formula & symmetry & system & functional & volume [Å³ per atom] & lab value \\
\hline
Zn$_{2}$SnSiO$_{6}$ & No. 14 & - & DFT (PBEsol) & 9.6 & - \\
In$_{2}$Ga$_{3}$P$_{2}$As$_{3}$ & No. 44 & at 1 GPa & DFT (PBEsol) & 23.4 & - \\
Al$_{2}$AsP & No. 160 & - & DFT-LDA & 21.3 & - \\
Sc2H3P3O9 & P63/m & +1.2% biaxial strain in the (0001) plane & DFT (PBE) & 14.8 & unstrained Sc2H3P3O9 (P63/m): volume 13.52 Å³/atom (293 K, diffraction) \\